Simulation summary

rMS-RPBEl run on Sc2IrPtIn4 (space group Amm2, #38), neutral Sc vacancy (VSc) (next to 2 Ir), 24 atoms per supercell finished: electronic density of states near the Fermi level (within about 0.4 eV) = 0.487 states/eV per atom
GGA-PBEsol run on Pd2NiTe6 (space group C2/m), (010) surface, 8.0 Å film finished: electronic density of states near the Fermi level (within about 0.2 eV) = 0.504 states/eV per atom
r²SCAN run on Co4NiCu3 (space group R-3m, #166), neutral Ni vacancy (VNi), 32 atoms per supercell finished: average displacement of first-nearest-neighbor atoms away from the defect site = -0.029 Å, maximum atomic displacement in the host lattice = 0.037 Å
HSE run on Sr5Sn2 (space group C2/c), (001) surface, 4.2 Å film finished: computed band gap E_g = 0.45 eV
GGA-PBEsol run on VNiP (space group P-62m, #189), Se at the P position (Se(P)) (3-fold site), 1/9 substitution finished: electronic density of states near the Fermi level (within about 0.4 eV) = 0.946 states/eV per atom
MACE-MPA-0 (machine-learned potential) run on CaCuAl (space group P31m, #157), Ga at the Al position (GaAl), 1/9 substitution finished: substitution energy = -0.19 eV
SevenNet-0 (machine-learned potential) run on KReCl4F2 (space group I4/mmm) finished: atomic volume = 35.0 Å^3/atom
HSE run on TaNi4P2 (space group P42/mnm, #136), (001) surface, film thickness 5.2 Å finished: electron work function = 4.74 eV
PET-MAD-S 1.6 (machine-learned potential) run on Mg3RuPd2Sn3 (space group P-62m, #189) finished: atomic volume = 18.4 Å^3/atom
MACE-MPA-0 (machine-learned potential) run on VNi2Al (space group P4/mmm, #123), Cu at the Ni position (Cu(Ni)), 1/16 substitution finished: substitution energy = 0.65 eV
r2SCAN+D3(BJ)-ATM run on CsCdTlCl6 (space group P312, #149), (11-20) surface, film thickness 6.8 Å finished: VBM depth below vacuum = 7.65 eV
vdW-DF-cx run on wolframite-type MgWO4 (space group P2/c), Y substituting for W, 1 in 8 finished: computed widest band gap in the vicinity of the Fermi level = 2.652 eV, computed energy separation between the highest filled and lowest empty states = 0.123 eV [expt.: undoped MgWO4 (wolframite, monoclinic, P2/c): band gap = 4.06 eV]
r2SCAN+rVV10 run on Ta3Mo8 (space group C2/m, #12) finished: electronic density of states near the Fermi level (within about 0.4 eV) = 0.466 states/eV per atom
EAM (force field) run on Ag6Au2Al (space group Immm, #71) finished: polycrystalline shear modulus in the Voigt-Reuss-Hill approximation = 32.83 GPa, Hill Young's modulus E_H = 89.94 GPa, maximum zone-centre vibrational frequency of the computational cell = 221.1 cm-1, enthalpy of mixing ΔH_mix from the I4/mmm end members Ag8Al and Au8Al = 0.833 meV per atom, VRH Poisson's ratio = 0.370, longitudinal sound speed in the polycrystalline material = 3.680 km/s
r²SCAN run on BaMgBiF (space group P4/nmm, #129) finished: computed direct band gap = 1.376 eV [expt.: band gap = 0.9 eV (LaOAgS-type (1111) tetragonal, powder, diffuse reflectance)]
GGA-PBEsol run on Ca3Ni4In4 (space group I-43m, #217) finished: VRH Poisson's ratio = 0.344, longitudinal sound speed in the polycrystalline material = 4.303 km/s, transverse sound velocity v_t of the polycrystalline aggregate = 2.098 km/s, elastic Debye temperature θ_D = 255.7 K
HSE run on ScNi2Ge3 (space group Fmmm, #69), Co at the Ni position (CoNi) (5-fold site), 1/8 substitution finished: electronic density of states near the Fermi level (within about 0.4 eV) = 0.387 states/eV per atom
HSE run on CaMo2O6 (space group C2/m, #12) finished: computed band gap E_g = 2.05 eV
GGA-PBEsol run on ordered In0.125Ga0.625Al0.25As (space group C2, #5) finished: atomic volume = 23.3 Å^3/atom
GGA-PBEsol run on Ca3LaPt8 (space group P3m1, #156) finished: electronic density of states near the Fermi level (within about 0.4 eV) = 0.595 states/eV per atom
r²SCAN run on In3Ga4P4As3 (space group R3m, #160), neutral Ga vacancy (VGa) (next to 1 As and 3 P), 42-atom cell, chemical potentials of the pure elements (remark: doubtful) finished: defect formation enthalpy ΔH_f = 4.32 eV
PBEsol+DMFT run on Fe5PtPdNi3 (space group P4mm, #99) finished: computed band gap E_g = 0.00 eV
PBEsol+DMFT run on KRhTe2 (space group P-3m1) finished: largest screened d-shell local moment in the paramagnetic phase = 0.037 μ_B, largest instantaneous d-electron local moment = 1.132 μ_B
r²SCAN run on Mg2YPd (space group Cmcm, #63), (001) surface, film thickness 8.2 Å finished: electron work function = 3.20 eV